{"formula": "MoPt2", "sg": "Immm", "xc": "HSE12s", "atomic volume [Å^3/atom]": 15, "measured": "volume 14.77 Å³/atom (diffraction)"}
{"formula": "Cu1 Ge1 P2", "sg": "Fdd2, #43", "xc": "PBEsol", "atomic volume [Å^3/atom]": 19}